Q: What does r²SCAN+D3(BJ) give for ordered HgSe$_{0.5}$Te$_{0.5}$ (010) (#26) (7.7 Å thick film)?
A: The electron affinity χ is 4.44 eV.

Q: What does r²SCAN+rVV10 give for a 2D slab of hexagonal molybdenum(IV) telluride (1-layer)?
A: The electron affinity χ is 3.91 eV.
Experiment gives MoTe2 (P63/mmc) an electron affinity of 4.14 eV (film, 5.6 nm, UPS valence edge combined with the Tauc gap).

Task: estimate the LAK result for zincblende Si$_{0.5}$Ge$_{0.5}$ (110) (slab thickness 3.9 Å, H-passivated).
Answer: electron affinity χ 2.53 eV

Q: What does PBE give for rhombohedral sodium metaniobate (11$\bar{2}$0) (#161) (8.1 Å thick film)?
A: The electron affinity χ is 4.33 eV.

Task: estimate the LDA result for the (111) surface of vacancy-ordered double perovskite cesium hexachlorostannate(IV) (11.9 Å thick film).
Answer: electron affinity χ 4.28 eV

Task: estimate the optB88-vdW result for a 2D slab of GeSb$_{2}$Se$_{2}$Te$_{2}$ (#160) (1-layer) (remark: doubtful).
Answer: electron affinity χ 4.94 eV

Task: estimate the PBE+D3(BJ) result for a slab cut parallel to the (10$\bar{1}$0) plane of AlAs (aluminium arsenide) (approximately 14 Å thick).
Answer: electron affinity χ 3.85 eV

Task: estimate the HSE06@PBE result for a (10-10) film of CdO (about 12 Å thick, with Mg for the outermost Cd).
Answer: electron affinity χ 4.68 eV

Task: estimate the vdW-DF-cx result for the (11$\bar{2}$0) surface of Mg$_{3}$P$_{2}$ (trimagnesium diphosphide) (#164) (10.3 Å thick film).
Answer: electron affinity χ 3.32 eV

Q: What does HSE06@PBE give for the (10-10) surface of Li2HCl (R-3m) (3.8 Å film)?
A: The electron affinity χ is 1.99 eV.

Task: estimate the HSE06@PBE result for a 2D slab of 4H-stannic sulfide (2 monolayers).
Answer: electron affinity χ 5.03 eV
In the lab, SnS2 (P-3m1) shows an electron affinity of 4.2 eV.

Q: What does PBE+D3 give for the (100) surface of cotunnite-type CaH2 (Pnma) (11.8 Å film)?
A: The electron affinity χ is 2.41 eV.

Q: What does PBE give for In$_{3}$P$_{2}$Sb (100) (#44) (8.7 Å thick film)?
A: The electron affinity χ is 3.94 eV.

Task: estimate the PBEsol result for a 2D slab of Ge$_{4}$H (Cl substituted for the outermost H atoms).
Answer: electron affinity χ 5.65 eV

Q: What does PBEsol give for ScGaAlN$_{3}$ (010) (#44) (4.3 Å thick film)?
A: The electron affinity χ is 2.51 eV.

Q: What does HSE06@PBE give for ZrSnS$_{4}$ (110) (#74) (7.6 Å thick film)?
A: The electron affinity χ is 4.80 eV.

Q: What does PBE give for the (101) surface of Bi$_{2}$O$_{2}$Te (bismuth oxytelluride) (#139) (7.7 Å thick film)?
A: The electron affinity χ is 3.26 eV.

Task: estimate the PBE result for HfSnO$_{4}$ (010) (#11) (6.9 Å thick film).
Answer: electron affinity χ 4.09 eV

Task: estimate the LDA result for α-elemental tin (001) (#227) (slab thickness 6.5 Å, H-passivated).
Answer: electron affinity χ 3.92 eV

Task: estimate the LDA result for a 2D slab of MoSeTe (#164) (1-layer) (remark: doubtful).
Answer: electron affinity χ 3.67 eV

Q: What does PBE+D3(BJ) give for the (0001) surface of GaAlO3 (R-3) (8.8 Å film)?
A: The electron affinity χ is 3.08 eV.

Q: What does WC give for a sheet of BiBr3?
A: The electron affinity χ is 4.28 eV.

Q: What does LDA give for a 2D slab of Pb$_{3}$SnO$_{4}$ (#6) (1-layer) (remark: doubtful)?
A: The electron affinity χ is 2.86 eV.

Task: estimate the LDA result for Ga$_{3}$P$_{2}$As (010) (#44) (5.8 Å thick film).
Answer: electron affinity χ 5.13 eV